Calculations on GaAlNAs (space group P3m1, trigonal) ((0001) plane strained biaxially by +1%) with SevenNet-0 (machine-learned potential) yield a volume of 17.4 Å³/atom. With DFT-PBE, we obtain for HfIr₂NiSi₄ (space group Pm, monoclinic) a volume of 14.8 Å³/atom. With MACE-MPA-0 (machine-learned potential), we obtain for ordered BaZr₀.₅Ti₀.₅O₃ (space group Amm2, orthorhombic) a volume of 14.6 Å³/atom. With MACE-MPA-0 (machine-learned potential), we obtain for CrMn3O8 (space group C2/m) (-0.8% uniaxial strain along [001]) a volume of 9.8 Å³/atom. In the lab, HgAl2Se4 (I-4) shows a volume of 24.99 Å³/atom (diffraction). With DFT-PBE, we obtain for HgAl2Se4 (space group Fd-3m) a volume of 23.8 Å³/atom. Calculations on Hf₃Zr₃TiN₇ (space group I4mm, tetragonal) ((100) plane strained biaxially by -2.4%) with PET-MAD-S 1.6 (machine-learned potential) yield a volume of 11.3 Å³/atom. Calculations on PbHgTe₂ (space group P3m1, trigonal) with PBE+D3 yield a volume of 40.9 Å³/atom. In experiments on unstrained PtFe (P4/mmm), the volume is 13.70 Å³/atom (diffraction). Calculations on PtFe (space group R-3m, rhombohedral) ((0001) plane strained biaxially by -2%) with DFT-PBEsol (remark: not the ground state) yield a volume of 13.0 Å³/atom.